{"formula": "monoclinic K2CoF2Br2", "sg": "C2/m, No. 12", "xc": "r2SCAN+rVV10", "largest spin moment on one atom [μB]": 2.553}
{"formula": "ilmenite-type TiNiO3", "observed": "ordered moment 2.2 μB (trigonal, for Ni, 4.2 K)", "xc": "vdW-DF2", "remark": "not the ground state", "largest spin moment on one atom [μB]": 1.523}
{"formula": "rhombohedral Ba2LaRuO6", "sg": "R-3, No. 148", "case": "-1.5% equibiaxial strain in (0001)", "observed": "unstrained Ba2LaRuO6 (P-1): ordered moment 1.96 μB (powder, for Ru, neutron diffraction)", "xc": "HLE17", "remark": "not the ground state", "largest spin moment on one atom [μB]": 2.120}
{"formula": "spinel nickel orthogermanate", "case": "-1% equibiaxial strain in (001)", "observed": "unstrained Ni2GeO4 (spinel, Fd-3m): ordered moment 2.2 μB (for Ni, neutron diffraction)", "xc": "PBEsol0", "largest spin moment on one atom [μB]": 1.721, "energy relative to the unstrained cell [meV/atom]": 2.142, "mean in-plane stress, positive in tension [GPa]": -3.602}
{"formula": "cubic ordered Ba0.5Sr0.5NiO3", "sg": "Fm-3m, No. 225", "xc": "TM", "largest spin moment on one atom [μB]": 0.540}
{"formula": "monoclinic CuCl3", "sg": "C2/m, No. 12", "case": "uniaxial [001] strain of -3.6%, laterally clamped", "xc": "r2SCAN+D4", "largest spin moment on one atom [μB]": 0.779, "energy relative to the unstrained cell [meV/atom]": 2.574, "uniaxial stress, positive in tension [GPa]": -1.158}
{"formula": "cubic barium iron tantalate", "sg": "Fm-3m, No. 225", "xc": "LDA+U", "remark": "not the ground state", "largest spin moment on one atom [μB]": 4.173}
{"formula": "tetragonal iron dioxide", "sg": "P42nm, No. 102", "xc": "r²SCAN", "largest spin moment on one atom [μB]": 1.713}